First-principles data

According to PBEsol, ScInAl2O6 [R3] has a computed band gap of 3.43 eV.
According to PBEsol, WMoIr2Co4 [Amm2] (under +1.2% shear between [001] and [100]) has a computed band gap of 0.00 eV.
At the PBEsol level, T2-Mo5B2Si ((001)-plane biaxial strain: +2.4%) shows a computed band gap of 0.00 eV. Measurements on unstrained Mo5B2Si (I4/mcm) find a band gap of 0 eV (a metal, no gap).
According to HSE06@PBE, Zn3As2S2Cl8 [C2/m] (at a pressure of 4 GPa) has a computed band gap of 3.43 eV.